AlBAs2 [P-4m2, tetragonal], biaxially strained by +2% in the (001) plane, cell otherwise fixed; r2SCAN meta-GGA (remark: doubtful); mean electron effective mass 0.21 electron masses
RbK3H4 [Pm-3m, cubic]; GGA-PBEsol; mean electron effective mass 0.50 electron masses
GaB2N2P [I-4m2, tetragonal], with the lattice vectors of AlB2N2P; GGA-PBE; mean electron effective mass 0.41 electron masses
zinc-blende ZnSe, under an applied pressure of 0.5 GPa; GLLB-SC; mean electron effective mass 0.12 electron masses [experiment: ZnSe (cubic, F-43m) at ambient pressure: electron mass 0.16 m_e]
ZnGeN2 [R-3m, rhombohedral], biaxially strained by +2.4% in the (0001) plane; RPBE; mean electron effective mass 0.64 electron masses
MgZnSe2 [R3m]; GGA-PBE; mean electron effective mass 0.13 electron masses
Cu2ScGaO4 [R-3m], 1 + 1 superlattice; GGA-PBEsol; mean electron effective mass 0.48 electron masses
B1 CsF; r2SCAN meta-GGA; mean electron effective mass 0.42 electron masses
Mg2GeO4 [Fd-3m, cubic], biaxially strained by +2.25% in the (001) plane; r2SCAN meta-GGA; mean electron effective mass 0.34 electron masses
wurtzite ZnO, biaxially strained by +2.25% in the (0001) plane; GGA-PBEsol; mean electron effective mass 0.14 electron masses [experiment: unstrained ZnO (P63mc): electron mass 0.24 mₑ]
CdIn2S4 [Fd-3m, cubic]; GGA-PBE; mean electron effective mass 0.11 electron masses [experiment: electron mass 0.19 m_e (single crystal, density-of-states mass from Seebeck and Hall measurements)]
wurtzite AlN [P63mc], +2% biaxial strain in the (0001) plane; GGA-PBEsol; mean electron effective mass 0.29 electron masses
Cu2O [Pn-3m], -1% biaxial strain in the (001) plane; SCAN; mean electron effective mass 0.93 electron masses [experiment: unstrained Cu2O (cuprite, Pn-3m): electron mass 0.99 m_e]
InAl2P2Sb [I-4m2, tetragonal]; GGA-PBE; mean electron effective mass 0.13 electron masses
AlBN2 [P-4m2]; GGA-PBEsol; mean electron effective mass 0.43 electron masses
cristobalite-type BPO4 [I-4], +3% biaxial strain in the (100) plane; r2SCAN meta-GGA; mean electron effective mass 0.57 electron masses